GGA-PBEsol run on matlockite (PbFCl) [P4/nmm] finished: volume = 19.8 Å³/atom; vs experiment: volume 20.31 Å³/atom (diffraction)
r²SCAN run on NbTaSi [Ima2, No. 46], using the HfTaSi cell parameters finished: density of states within about 0.2 eV of the Fermi level = 0.583 states/eV per atom
GGA-PBE run on SnSiO4 [F-43m, No. 216] (remark: doubtful) finished: hole mass (harmonic mean over directions) = 2.585 m_e
SevenNet-0 (machine-learned potential) run on Nb3TaO8 [Cmmm, No. 65] finished: lowest optical phonon at the zone centre (negative if imaginary) = 63.56 cm⁻¹